Simulation summary

Experimentally, Si3N4 (P63/m) at ambient pressure has a volume of 10.39 Å³/atom (200 K, diffraction). Within vdW-DF-cx, willemite-II Si3N4 (at 4 GPa) is found to have a volume of 10 Å³/atom.
Within PBEsol, InBPSb (P3m1, trigonal) is found to have a volume of 21 Å³/atom.
Experimentally, Cd0.5Zn0.5S0.5Se0.5 (wurtzite, P63mc) has a band gap of 2.45 eV (film, 300 K, optical transmission). ordered Cd0.5Zn0.5S0.5Se0.5 (Pmc2_1, orthorhombic) (+2.4% [010] uniaxial strain, lateral dimensions fixed) was studied in PBE0@PBE, where its computed smallest direct gap equals 2.638 eV.
Within PET-MAD-S 1.6 (machine-learned potential), NbSiC2 (P6_3mc, hexagonal) is found to have a bulk modulus of 196 GPa.